r²SCAN run on LuBiMg₂O₆ (space group R3, rhombohedral) finished: E_form = -2.5 eV atom⁻¹
r²SCAN+rVV10 run on BiSI (space group P-3m1) finished: E_form = -0.5 eV atom⁻¹; vs observed: BiSI (Pnma): formation enthalpy = -121.7 kJ/mol (powder, 298 K, EMF of concentration cells)
HSE run on CaB₂C₂ (space group I4/mcm, tetragonal) finished: E_form = -0.4 eV atom⁻¹
r²SCAN+rVV10 run on Li₂Pd₂In (space group P3̄m1, trigonal) finished: E_form = -0.4 eV atom⁻¹